When SrCaZrTiO6 in P-42c (-1% uniaxial strain along [001]) is calculated with r²SCAN+D3(BJ)-ATM (remark: doubtful), the orientationally averaged effective hole mass (harmonic average) is 1.551 m₀. We ran PBE on manganese disulfide in #227 (in the ferromagnetic phase) and found that its total magnetic moment per atom is 0.94 μB per atom. When cubic perovskite AgMgF$_{3}$ is calculated with LDA, the VRH shear modulus G is 50.08 GPa, the Hill-averaged Young's modulus is 131.3 GPa, the second-order elastic constant C$_{11}$ is 210.2 GPa, the second-order elastic constant C$_{12}$ is 68.27 GPa and the second-order elastic constant C$_{44}$ is 39.53 GPa. When Ni$_{2}$PI in #8 ((001) in-plane biaxial strain of +1.2%) is calculated with PBE, the density of states within about 0.2 eV of the Fermi energy is 0.673 states/eV per atom, the strain energy per atom is 2.793 meV atom⁻¹ and the average in-plane stress (tensile positive) is 2.045 GPa. When WPt in #51 is calculated with WC, the density of states within about 0.2 eV of the Fermi energy is 0.656 states/eV per atom and the average Fermi velocity is 3.964 10⁵ m/s. When α-lithium oxide ((111) in-plane biaxial strain of -2%) is calculated with r2SCAN, the volume per atom is 7.7 Å3/atom. When unstrained Li2O (Fm-3m) is measured, the volume is 8.19 Å³/atom (diffraction). When perovskite cesium cadmium fluoride ((111) in-plane biaxial strain of +3%) is calculated with PBE, the strain energy per atom is 8.204 meV atom⁻¹ and the average in-plane stress (tensile positive) is 2.295 GPa. When GaAlBAs3 in P3m1 (+1.6% biaxial strain in the (0001) plane) is calculated with r2SCAN, the strain energy per atom is 5.640 meV atom⁻¹ and the average in-plane stress (tensile positive) is 2.765 GPa. When GaAlAsSb in #160 ((10$\bar{1}$0) in-plane biaxial strain of -1%) is calculated with PBEsol, the strain energy per atom is 2.139 meV atom⁻¹ and the average in-plane stress (tensile positive) is -1.275 GPa. When TaNbO5 in Pm (-2.25% uniaxial strain along [100]) is calculated with PBE0, the theoretical minimum direct band gap is 4.303 eV. When RbCuAlN$_{2}$ in #115 ((001) in-plane biaxial strain of +0.5%) is calculated with PBEsol, the density of states within about 0.2 eV of the Fermi energy is 0.528 states/eV per atom, the spin polarization near the Fermi level is 25.66 %, the largest local spin magnetic moment μ$_{spin}$ is 0.250 Bohr magnetons, the strain energy per atom is 0.393 meV atom⁻¹ and the average in-plane stress (tensile positive) is 0.722 GPa. We ran r2SCAN on Rb$_{2}$HgF$_{4}$ in #139 (with the lattice vectors of Cs$_{2}$HgF$_{4}$) and found that its theoretical E$_{g}$ is 2.27 eV.